DFT results

Calculations on AgMo$_{3}$ (space group Pm$\bar{3}$m, No. 221) with LDA yield a N(E) within ~0.2 eV of E$_{F}$ of 0.598 states/eV per atom, a Fermi velocity averaged over the Fermi surface of 6.423 10⁵ m/s, a VRH shear modulus G of 103.9 GPa, a Young's modulus E in the Hill approximation of 274.6 GPa, an elastic stiffness coefficient c$_{11}$ of 322.7 GPa and an elastic stiffness coefficient c$_{12}$ of 224.2 GPa.

Calculations on GeSiC2 (space group P-4m2) with PBEsol yield a VRH shear modulus G of 167.7 GPa, a Young's modulus E in the Hill approximation of 394.6 GPa, an elastic stiffness coefficient c$_{11}$ of 461.5 GPa, an elastic stiffness coefficient c$_{12}$ of 26.17 GPa and an elastic stiffness coefficient c$_{13}$ of 126.7 GPa.

Calculations on ordered Ga$_{0.5}$Al$_{0.5}$N (space group P4/mmm, No. 123) (external pressure of 10 GPa) with PET-OMat-S (machine-learned potential) yield an average κ$_{L}$ at 300 K of 32.68 W/m-K, a lattice contribution to the thermal conductivity normal to the c axis at 300 K of 34.72 W/m-K, a lattice thermal conductivity κ$_{L}$ along c at 300 K of 28.59 W/m-K and a directionally averaged lattice thermal conductivity at 300 K without isotope scattering of 33.00 W/m-K.

Calculations on rock salt CsCl with PBE yield a volume per atom of 44.0 A^3/atom. In the lab, it shows a volume of 43.24 Å³/atom (diffraction).